formula; symmetry; system; theory; remark; result; expt.
Sb2Te3; R-3m; -; PET-OMat-S+D3(BJ) (machine-learned potential); -; cell volume per atom 31.9 A^3/atom; volume = 31.97 Å³/atom (302 K, diffraction)
KNiS2; C2/c; (001)-oriented surface, 10.2 Å thick layer; PBE; -; DOS within ~0.2 eV of E_F 0.801 states/eV per atom; -
TiRuO4; P-42_1m; -; MACE-MPA-0 (machine-learned potential); -; E_form -2.10 eV/atom; -
ordered Ta0.5Nb0.5N; P-6m2; neutral antisite Ta on the Nb sublattice (Ta_Nb), supercell size: 36 atoms, reference: pure elements; PBEsol; -; energy of formation 0.01 eV; -
ordered W0.5Mo0.5S2; R3m; -; LDA; -; "calculated max. energy gap near E_F 0.741 eV; calculated occupied-unoccupied gap 0.741 eV"; W0.5Mo0.5S2 (R3m): band gap = 2.2 eV (nanostructure, 1 layer, 295 K, scanning tunnelling spectroscopy)
NbMo2CN2; P3m1; (11-20)-oriented surface, 5.8 Å thick layer; PET-OMAD-S (machine-learned potential); -; surface energy γ 2.69 J/m^2; -
Sn2GeSeTe2; P3m1; -; HSE06@PBE; doubtful: the step to a band edge, which was taken from another method's bands, may not hold here; calculated lowest direct band-gap energy E_dir 0.196 eV; -
KNaF2; R-3m; (11-20) surface, 3.5 Å film; HSE06@PBE; -; EA 0.95 eV; -